Compound; Symmetry; Case; Functional; Remark; Result; observed
PtIr5Sc6; Cmmm; -; HISS; -; density of states within about 0.4 eV of the Fermi level 0.220 states/eV per atom; -
YSc3Al2N6; Cm; -; r²SCAN; -; mean electron mass 0.33 m_e; -
SC16 GaAs; -; Cu atom occupying a Ga lattice site (Cu(Ga)), 1 out of 32; PET-OMAD-S (machine-learned potential); -; substitution energy 0.96 eV; -
AlIn5P4As2; P-4m2; -; DD-RSH-CAM; -; "computed widest gap near the Fermi level 1.222 eV; computed gap between filled and empty levels 1.222 eV"; -
FeW2B2; P4/mbm; -; LDA; doubtful: it includes the strain energy of another functional's geometry; energy of formation -0.45 eV/atom; -
ZrCaAs2O8; C2/m; -; BEEF-vdW; -; energy of formation -2.19 eV/atom; -
glaserite-type V2ScK3O8; -; Ba atom occupying a K lattice site (Ba(K)) (12-fold site), dopant: Ba, 16.7%; optB86b-vdW+U; -; "computed widest gap near the Fermi level 3.167 eV; computed gap between filled and empty levels 0.000 eV"; -
TiAu2; I4/mmm; Mo substituting for Au, 1 in 18; r²SCAN; -; "density of states within about 0.4 eV of the Fermi level 0.507 states/eV per atom; spin polarisation near the Fermi level 15.44 %; net spin moment of the cell 2.936 μB; largest spin moment on one atom 0.974 μB"; -
Mn2As2O7; C2/m; -; HSE12; not the ground state; net moment 0.91 μB/atom; -
AlTa2O6; P4_2/mnm; (100) facet, 9.3 Å thick film; HSE06; -; computed band gap 1.76 eV; -
BaMoSbO6; P312; neutral Ba interstitial, 27-atom cell, from the pure elements; r²SCAN; doubtful: the cell, or its vacuum, may be too small for this result; defect formation energy 1.84 eV; -
scheelite-type MoBaO4; I4_1/a; Ti atom occupying a Mo lattice site (Ti(Mo)), 1 out of 4; HISS; doubtful; computed widest gap near the Fermi level 3.324 eV; undoped MoBaO4 (I41/a): band gap 4.43 eV (Urbach fit of absorption edge)
MgI2; R-3m; -; r2SCAN+D3(BJ); -; computed smallest direct gap 4.526 eV; -
A15 SnNb3; -; Ge atom occupying a Nb lattice site (Ge(Nb)), 1 out of 24; HSE06; -; substitution energy -0.11 eV; -
Zn6CdMgO8; Pm; -; r²SCAN; -; "lattice constant a 5.699 Å; lattice constant b 3.273 Å; lattice constant c 10.55 Å"; -
Pd2As; Cc; neutral Pd-site vacancy (V(Pd)) (next to 4 As and 8 Pd), supercell size: 36 atoms, chemical potential limit: As-rich; r²SCAN; -; defect formation energy 0.42 eV; -
Pt8Ti; -; (100) film, around 8 angstroms thick, outermost platinum swapped out for palladium; r²SCAN; -; computed band gap 0.00 eV; -
CsCaSbBr6; P312; -; HSE06; -; computed band gap 3.87 eV; -
SnInCu; R-3m; (11-20) facet, 6.7 Å thick film; vdW-DF-cx; doubtful: it includes the strain energy of another functional's geometry; surface energy 0.88 J/m2; -
FeTaZr2; P4mm; (110) facet, 8.8 Å thick film; GGA-PBEsol; -; net moment 0.00 μB/atom; -
SrZn2F6; C2/m; (010) surface, 8.0 Å film; HSE06; -; "mean distance to the nearest neighbour 2.017 Å; distance between the film's outermost nuclei 6.415 Å; shortest distance between two atoms 1.860 Å"; -
GaRb4I5; I4; (100) facet, 16.9 Å thick film; GGA-PBEsol; -; electron affinity 1.89 eV; -
BiSrLi; Pnma; (100) facet, 8.1 Å thick film; r2SCAN+D4; -; electron affinity 3.16 eV; -
NiPd3Fe4; I4/mmm; -; HSE06; -; computed band gap 0.00 eV; -
AuNiBa6; P-31c; (10-10) facet, 13.3 Å thick film; r²SCAN; -; density of states within about 0.2 eV of the Fermi level 0.874 states/eV per atom; -
Ba3ScTa2O9; P-3m1; neutral Ta vacancy, 30-atom cell, from the pure elements; WC; doubtful: it includes the strain energy of another functional's geometry; defect formation energy 11.89 eV; -
Ir4LaB4; P4_2/n; P atom occupying a B lattice site (P(B)), 1 out of 16; r²SCAN; -; "lattice constant a 7.783 Å; lattice constant c 3.972 Å; mean distance from the doped site to its 5 nearest neighbours 2.232 Å; change in volume per atom 2.002 %"; -
Ga2Mg; P6_3/mmc; (0001) facet, 10.2 Å thick film; r²SCAN; -; work function 4.57 eV; -
SrGeOSe2; P2_12_12_1; (100) facet, 4.6 Å thick film; BEEF-vdW; -; electron affinity 3.49 eV; -
AlZr3N; Cmcm; Hf atom occupying a Zr lattice site (Hf(Zr)) (14-fold site), dopant: Hf, 16.7%; rev-vdW-DF2; -; density of states within about 0.4 eV of the Fermi level 0.604 states/eV per atom; -
GaAgPd2; P4/mmm; -; PET-OMat-S (machine-learned potential); -; "shear modulus (Hill average) 40.59 GPa; Young's modulus (Hill average) 109.7 GPa; elastic constant C11 171.0 GPa; elastic constant C12 91.12 GPa; elastic constant C13 106.9 GPa; elastic constant C33 150.3 GPa"; -
BiNiO4; I4_1md; (110) facet, 4.7 Å thick film; HSE06; -; net moment 0.17 μB/atom; -